Al$_2$SSe$_2$ (I4$_1$md), at 2 GPa by HSE -> average volume per atom 26 Å^3/atom
Hg$_3$Se$_4$Zn (Amm2), +0.5% biaxial strain parallel to (100) by SOGGA -> average volume per atom 27 Å^3/atom
Ba$_2$NiPdSb$_2$ (P$\bar{6}$m2) by GGA-PBEsol -> average volume per atom 28 Å^3/atom
F$_3$InV (Pm$\bar{3}$m) by LDA -> average volume per atom 13 Å^3/atom
BaCo$_4$O$_8$Sr (P$\bar{3}$), +1.5% axial strain in the [0001] direction by GGA-PBEsol -> average volume per atom 14 Å^3/atom
AlGaHf$_2$In$_2$Ti$_2$ (Pmm2) by r²SCAN -> average volume per atom 19 Å^3/atom
magnesium boronitride (P4/mmm) by HSE -> average volume per atom 11 Å^3/atom; vs experimental value: Mg3BN3 (P63/mmc): volume 12.46 Å³/atom (diffraction)
Cu$_3$MnNiPd$_4$ (Fmm2), at 4 GPa by MACE-MPA-0 (machine-learned potential) -> average volume per atom 13 Å^3/atom
SSbSc$_2$ (Pmmn) by GGA-PBEsol -> average volume per atom 21 Å^3/atom
CIN (Pmmn) by PET-MAD-S 1.6+D3(BJ) (machine-learned potential) (remark: doubtful: it relaxed to a cell whose proportions differ from the given one's by over 8%) -> average volume per atom 26 Å^3/atom
stannite-type CdCu$_2$SiTe$_4$, -1.2% biaxial strain parallel to (110) by PET-OMat-S (machine-learned potential) -> average volume per atom 28 Å^3/atom
AlCuIn$_2$O$_5$ (P3m1) by r2SCAN+rVV10 -> average volume per atom 12 Å^3/atom